First-principles data

Compound & Space group & Case & Functional & Remark & Result & experiment \\
\hline
BaCaCdPBi & Cmc21 & - & r2SCAN & - & heat of formation -1.00 eV/atom & - \\
Ga$_2$MnO$_4$ & C2/m & (010) surface, 7.5-Å-thick slab & HISS & not the ground state & theoretical band gap 3.32 eV & - \\
In4Al3GaS6Se2 & - & sheet & r2SCAN & doubtful & EA 4.05 eV & - \\
Pb4SSeTe2 & C2/m & (010) surface, 4.4 Å film & r2SCAN & - & EA 3.24 eV & - \\
CdCl2 & R-3m & sheet, 2 layers & vdW-DF-cx & - & ionisation energy 8.03 eV & - \\
As$_4$BrKO$_6$ & P6/mmm & - & PBEsol & - & theoretical largest energy gap near the Fermi level 3.041 eV; theoretical E$_{gap}$ (HOMO-LUMO) 3.041 eV & - \\
Hf$_4$PtSe$_6$Te$_4$ & P3m1 & - & BEEF-vdW & doubtful: it includes the strain energy of another functional's geometry & heat of formation -0.95 eV/atom & - \\
K2InGaS4 & Pc & - & PBEsol & - & average volume per atom 26.6 Å3/atom & - \\
ordered GaTe$_{0.5}$Se$_{0.5}$ & P6$_3$mc & - & GW (G0W0 from r2SCAN) & - & theoretical band gap 1.58 eV & GaTe0.5Se0.5 (alloy, monoclinic, C2/m): band gap 1.8 eV (nanostructure, photoluminescence) \\
HgMg$_2$S$_4$Zn & P3m1 & (11$\bar{2}$0) surface, 6.0-Å-thick slab & HSEsol & - & theoretical direct gap E$_g$,dir 3.137 eV & - \\
RhPd5 & Cmmm & (010) surface, 5.8 Å film & r2SCAN & - & work function φ 5.07 eV & - \\
CrMn$_2$Ni & P4/mmm & (110) surface, 6.1-Å-thick slab & PBEsol & doubtful & surface energy γ 2.40 J m-2 & - \\
D022 Al$_3$V & - & gallium replacing vanadium ($\mathrm{Ga_{V}}$), on 1 of 9 sublattice sites & r2SCAN & - & DOS within ~0.4 eV of E$_F$ 0.338 states/eV per atom & - \\
Mg$_2$PdSc & Cmcm & tantalum replacing scandium (TaSc), on 1 of 6 sublattice sites & PBEsol & - & energy of substitution 2.13 eV & - \\
Au$_2$Ga$_2$Sb & P6$_3$/mmc & - & r2SCAN & - & average volume per atom 21.0 Å3/atom & - \\
CoPdZn2 & P4/mmm & - & PBEsol & - & average volume per atom 12.4 Å3/atom & - \\